With r2SCAN, we obtain for OsB2 (P63/mmc, #194) a room-temperature resistivity of 47.8 μΩ-cm. Measurements on OsB2 (orthorhombic, Pmmn) find a resistivity of 36 μΩ cm (ceramic, 300 K, four-probe ac resistivity).

Calculations on rhombohedral La2MnNiO6 with HISS yield a V/N of 11.4 A^3/atom.

Calculations on NOClF4 (I4cm, #108) (pressure: 3 GPa) with r2SCAN+D3(BJ) yield a min. optical phonon freq. at Γ (imag. as negative) of 70.65 cm⁻¹.

Calculations on Sn2Si3C4Ge (P3m1, #156) with HSE06 yield a theoretical band gap of 0.00 eV.

Calculations on CoPtAl5 (Cm, #8) with PBEsol+DMFT yield a largest lasting magnetic moment of any d shell in the paramagnetic regime of 0.129 μ_B, a largest unscreened (instantaneous) d-shell local moment of 1.354 μ_B and a quasiparticle mass enhancement of 1.128.

With PBEsol, we obtain for LaAg2Al3 (P6/mmm) (on the lattice of LaPd2Al3) a room-temperature resistivity of 16.3 μΩ-cm.

Calculations on MgIn2Se4 (I-42m) with HLE16 yield a theoretical band gap of 1.91 eV.

With HSE06, we obtain for NaLaTiO4 (P4/nmm, #129) a theoretical lowest direct bandgap of 4.074 eV.

Calculations on Ta2NiAl3 (P63/mmc) with PET-OMat-S (machine-learned potential) yield a G_VRH of 117.2 GPa, a Young's modulus (Voigt–Reuss–Hill average) of 285.4 GPa, an elastic constant C11 of 317.2 GPa, an elastic constant C12 of 74.23 GPa, an elastic constant C13 of 99.27 GPa and an elastic constant C33 of 338.5 GPa.

Calculations on MoGeO2 (R-3m) with HSE06 yield a V/N of 11.6 A^3/atom.

With rVV10, we obtain for MgThIBr5 (Cm, #8) a directionally averaged hole effective mass (harmonic mean) of 1.786 m_0, a G_VRH of 4.78 GPa, a Young's modulus (Voigt–Reuss–Hill average) of 12.81 GPa, a max. Γ phonon freq. (computed cell) of 278.6 cm⁻¹, an excess enthalpy over a mechanical mixture of P-31m MgThI6 and P-31m MgThBr6 of 3.333 meV atom⁻¹ and an isotropic Poisson ratio (VRH) of 0.340.

With r2SCAN, we obtain for Sc2Au2CuZnAl2 (P-4m2, #115) a V/N of 16.5 A^3/atom.